First-principles data

formula; symmetry; system; measured; functional; volume [Å³ per atom]
Li2Si2O5; Ccc2; +1% biaxial strain in the (001) plane; unstrained Li2Si2O5 (Ccc2): volume = 11.23 Å³/atom (293 K, diffraction); PET-MAD-S 1.6 (machine-learned potential); 11.4
Na6Ti2MnF18; P-3m1; -; -; PBE+U; 14.1